Calculated properties

K8Bi3Ta5O24 (C2/m)
functional: HSE
calculated bandgap: 3.10 eV

Tl$_{2}$MgF$_{4}$ (I4/mmm, #139)
functional: HSE
calculated bandgap: 4.74 eV

Ca$_{6}$N$_{3}$IBr$_{2}$ (P$\bar{3}$m1, #164)
functional: HSE
calculated bandgap: 3.40 eV

LaWB$_{4}$ (Cmmm, #65)
functional: HSE
calculated bandgap: 0.00 eV

HgIn$_{2}$S$_{4}$ (R$\bar{3}$m, #166)
functional: HSE06+D3
calculated bandgap: 0.80 eV
experiment: HgIn2S4 (spinel, Fd-3m): band gap 2.0 eV (300 K, direct, optical)

Cu$_{3}$Sn$_{2}$Si$_{3}$P$_{6}$ (I$\bar{4}$3m, #217)
functional: r²SCAN
calculated bandgap: 0.38 eV

SnBiAsS (R3m)
functional: HSE
remark: without spin-orbit coupling
calculated bandgap: 0.19 eV

KYMg$_{4}$S$_{6}$ (R$\bar{3}$m, #166)
functional: HSE
calculated bandgap: 3.70 eV

Nb$_{6}$InSi (Pmna, #53)
functional: r²SCAN
calculated bandgap: 0.00 eV

PdAu$_{2}$SiSe$_{4}$ (Ibam, #72)
functional: HSE
calculated bandgap: 1.42 eV

Li$_{2}$Sr$_{2}$Ca$_{2}$Ge$_{2}$Te$_{4}$Se$_{3}$ (Cm, #8)
functional: HSE
calculated bandgap: 1.69 eV

hexagonal Li$_{2}$O$_{2}$
functional: HSE
calculated bandgap: 4.28 eV
experiment: optical gap 3.0 eV (powder, 295 K, UV/Vis diffuse reflectance)